Calculated properties

Q: What does DFT (r2SCAN) give for MgBeSe2 (space group I-42d)?
A: The cell volume per atom is 21.3 Å3/atom.

Task: estimate the Boltzmann equation in PET-MAD, on a structure that the potential relaxed and DFT didn't result for La2(SeO3)3 (lanthanum selenite) (space group Pnma) (temperature: 300).
Answer: direction-averaged lattice thermal conductivity at 300 K from the phonon BTE with a machine-learning interatomic potential 1.01 W/m-K, largest eigenvalue of the κ_l tensor at 300 K (MLIP + BTE) 1.42 W/m-K, lowest principal lattice thermal conductivity (LTC) at 300 K from a phonon BTE calculation with a machine learning potential (MLP) 0.78 W/m-K, κ_ph anisotropy ratio (max/min, 300 K, MLFF + BTE) 1.83, average lattice thermal conductivity without isotope scattering at 300 K from the Boltzmann transport equation with a machine-learned interatomic potential 1.01 W/m-K and mean relative phonon linewidth at 300 K (BTE, machine-learning potential) 3.86 %

Task: estimate the AMSET without the carriers' screening of phonons (r2SCAN's bands fitted to HSE06's, with spin-orbit coupling) result for Ga2Te5 (digallium pentatelluride) (space group C2/m) (temperature: 600, bands: hse06, carriers: holes, doping: 19).
Answer: p-type Seebeck coefficient S (10¹⁹ cm⁻³, 600 K, AMSET) 385 uV/K

Measurements on RbF (Fm-3m) find a volume of 22.43 Å³/atom (diffraction).
Q: What does DFT (r2SCAN) give for rock-salt rubidium fluoride?
A: The cell volume per atom is 22.4 Å3/atom.

Experiment gives ZnTe0.5S0.5 (alloy) a band gap of 2.36 eV.
Q: What does hybrid DFT (HSE06) give for ordered ZnTe0.5S0.5 (space group Cm)?
A: The computed VBM–CBM gap is 2.16 eV.

Q: What does perturbation theory (r2SCAN) give for In2AsP (space group P-4m2)?
A: The high-frequency dielectric constant used as input to AMSET is 11.0.

Task: estimate the DFT (r2SCAN) result for the (01-11) face of Mg16La2Li (space group R3m).
Answer: surface energy per unit area 0.85 J m⁻²

Q: What does DFT (r2SCAN) give for ordered CaGdTiTa0.75Nb0.25O7 (space group P2/m)?
A: The enthalpy of formation is -3.46 eV/atom.

Task: estimate the DFT (r2SCAN) result for LiLaY2 (space group R-3m).
Answer: computed VBM–CBM gap 0.00 eV

Q: What does DFT (LDA) give for Ni6Dy3CaP6O2 (space group P4mm) (remark: 4f levels left out)?
A: The computed VBM–CBM gap is 0.00 eV.

Task: estimate the r2SCAN+rVV10 result for Sc2BiTe (space group Pbcm).
Answer: bulk modulus 67 GPa

Task: estimate the r2SCAN+rVV10 result for the (0001) surface of Pt4SnS6 (space group R-3m).
Answer: ionization potential (IP) 4.87 eV